Task: estimate the PBE+U result for Cd₈Ag₄Eu (space group I4/mmm).
Answer: cell volume per atom 22.2 Å³/atom

Task: estimate the PBE result for ordered In₀.₅Ga₁.₅O₃ (space group Cm) (+2.4% biaxial strain in the (100) plane).
Answer: cell volume per atom 11.9 Å³/atom

Q: What does PBE+U give for Co5SbO8 (space group R-3m)?
A: The cell volume per atom is 11.2 Å³/atom.

Task: estimate the PBE result for PtNiGeSi (space group P21/m).
Answer: cell volume per atom 14.6 Å³/atom

Task: estimate the r2SCAN+D3(BJ)-ATM result for Hf3Ge3N8 (space group Imm2).
Answer: cell volume per atom 11.9 Å³/atom

Q: What does PET-OMAD-S+D3(BJ) (machine-learned potential) give for HfGe₃O₈ (space group C2/m)?
A: The cell volume per atom is 10.0 Å³/atom.

Task: estimate the SevenNet-0 (machine-learned potential) result for ordered Zr₀.₅Ti₀.₅Si (space group P2₁/m) (+3% biaxial strain in the (100) plane).
Answer: cell volume per atom 17.0 Å³/atom

Task: estimate the PBEsol result for Al₃PAs₂ (space group P3m1) (+1.2% biaxial strain in the (0001) plane).
Answer: cell volume per atom 22.5 Å³/atom

Q: What does r²SCAN give for CoRu₇ (space group P4/mmm) (-0.8% uniaxial strain along [001])?
A: The cell volume per atom is 13.1 Å³/atom.

Q: What does LDA give for willemite-II Si₃N₄ (space group I4̄3d)?
A: The cell volume per atom is 9.4 Å³/atom.
As measured, Si3N4 (P63/m) has a volume of 10.39 Å³/atom (200 K, diffraction).

Task: estimate the PBEsol result for La₂O₂Se (space group P3̄m1) (+1% uniaxial strain along [0001]).
Answer: cell volume per atom 20.3 Å³/atom
Measurements on unstrained La2O2Se (P-3m1) find a volume of 20.44 Å³/atom (diffraction).

Task: estimate the PBE result for HgMnPb₂O₄ (space group P4/mmm) (at 2.5 GPa).
Answer: cell volume per atom 16.7 Å³/atom